DFT results

r2SCAN meta-GGA run on monoclinic Cs2GeO3 in P21/c finished: volume = 22.9 Å³ per atom [lab value: volume 22.51 Å³/atom (diffraction)]
r2SCAN+rVV10 run on tetragonal Rb2TeI6 in P4/mnc finished: volume = 42.6 Å³ per atom
r2SCAN meta-GGA run on tetragonal SrIn5Ga in P4/mmm finished: volume = 27.0 Å³ per atom
r2SCAN meta-GGA run on monoclinic K2IF7 in C2/c finished: volume = 16.1 Å³ per atom